DFT results

compound  space group  system  theory  remark  result  experiment
orthorhombic YPdZn  Pnma  -  r2SCAN meta-GGA  -  E_f -0.77 eV per atom  -
orthorhombic LiHgSI  Pna21  -  r2SCAN+rVV10  -  V/N 27.9 Å3/atom  -
tetragonal NaBe4P3  P4/mmm  -  r2SCAN meta-GGA  -  clamped-ion dielectric permittivity ε(∞) 7.70  -
Si4Se3  R-3  -  r2SCAN+rVV10  -  magnetic moment 0.00 μB/atom  -
orthorhombic indium oxide hydroxide  Pmn21  -  r2SCAN+rVV10  -  calculated minimum direct energy gap 2.58 eV  optical gap = 3.7 eV (at an unstated temperature, by diffuse reflectance, on a powder)
Li4(I2)(TeO3)2  P21/c  -  r2SCAN+rVV10  -  magnetic moment 0.00 μB/atom  -
orthorhombic YPt2  Cmcm  -  phonons alone in PBEsol, at 300 K  -  300 K mean free path of conduction electrons 12.0 nm  -
tetragonal Pb2OF2  P42/mcm  -  r2SCAN meta-GGA  -  clamped-ion dielectric permittivity ε(∞) 3.68; lowest optic-mode frequency ω_opt,min 65 cm⁻¹; top of the phonon spectrum at Γ with the LO–TO correction applied 452 cm⁻¹  -
tetragonal CaAg2As2  I4/mmm  -  r2SCAN meta-GGA  -  calculated density 6.37 g/cm^3; decomposition energy ΔE_d (compound minus competing phases) 90 meV per atom; E_coh per atom 3.16 eV per atom; Fermi-level density of states 0.39 per eV per atom  -
SrLaSb  I4/mmm  -  r2SCAN+rVV10  -  calculated density 5.62 g/cm^3; E_coh per atom 3.96 eV per atom; Fermi-level density of states 0.693 per eV per atom  -
orthorhombic Rb2CuTaS4  Fddd  -  HSE06 hybrid DFT  -  calculated band gap E_g 2.93 eV  -
orthorhombic YMgSn  Pnma  -  r2SCAN meta-GGA  -  E_f -0.64 eV per atom  -
cubic TcIr7  Fm-3m  -  anisotropic Eliashberg theory in PBEsol  -  anisotropic Eliashberg T_c 0.9 K  -
orthorhombic YBF  Cmcm  -  r2SCAN+rVV10  -  ratio of the second-largest to the largest principal plasma energy 0.53  -
monoclinic PSeBr  P21/c  -  the Bethe-Salpeter equation (on r2SCAN's bands)  -  total oscillator strength of the lowest bright exciton 0.51 per nm³; singlet–triplet energy gap ΔE_ST 237.6 meV; first bright exciton's oscillator strength in its most strongly absorbed polarisation 1.5 per nm³; S_1 exciton binding energy (BSE) 0.519 eV; energy offset ΔE of the lowest optically bright exciton from the lowest singlet state 137 meV  -
cubic Tl3InCl4  Im-3m  -  r2SCAN meta-GGA  -  clamped-ion dielectric permittivity ε(∞) 5.50  -
hexagonal BaZrGe3O9  P-6c2  -  r2SCAN meta-GGA  -  maximum thickness-extensional electromechanical coupling k_t² 0.0 %; largest d_33 over all crystal orientations 0.6 pC/N; largest e_33 over all crystal orientations 0.05 C/m²; largest transverse piezoelectric stress coefficient e31,f of a film clamped in plane 0.07 C/m²; maximum longitudinal piezoelectric voltage coefficient 7.3 mV m/N; maximum energy harvesting figure of merit e31,f²/ε 0.1 GPa  -
GaAl  Aem2  -  r2SCAN meta-GGA  -  calculated density 4.12 g/cm^3; Fermi-level density of states 0.127 per eV per atom  -
CrB-type HfAl  -  wavelength: 633, thickness: 10  r2SCAN+rVV10, from the optical spectrum  -  intraband plasma energy ħω_p 4.83 eV  -
Ga3Al2SbAs4  Cm  -  r2SCAN+rVV10  -  calculated density 4.80 g/cm^3; decomposition energy ΔE_d (compound minus competing phases) 19 meV per atom; E_coh per atom 3.60 eV per atom  -
hexagonal calcium carbonate  P6322  -  r2SCAN meta-GGA  without LO-TO splitting  highest-frequency Γ mode without LO–TO splitting 1445 cm⁻¹  CaCO3 (Pnma): highest zone-centre phonon = 1575 cm⁻¹ (298 K, Raman spectroscopy)
tetragonal La4MgO6Te  P4/mmm  -  r2SCAN meta-GGA  -  magnetic moment 0.00 μB/atom  -
triclinic MoSiO4  P-1  -  r2SCAN meta-GGA  -  calculated density 5.26 g/cm^3; decomposition energy ΔE_d (compound minus competing phases) 208 meV per atom; E_coh per atom 5.97 eV per atom  -
Zr2Nb3Al  R-3m  -  r2SCAN meta-GGA  -  magnetic moment 0.17 μB/atom  -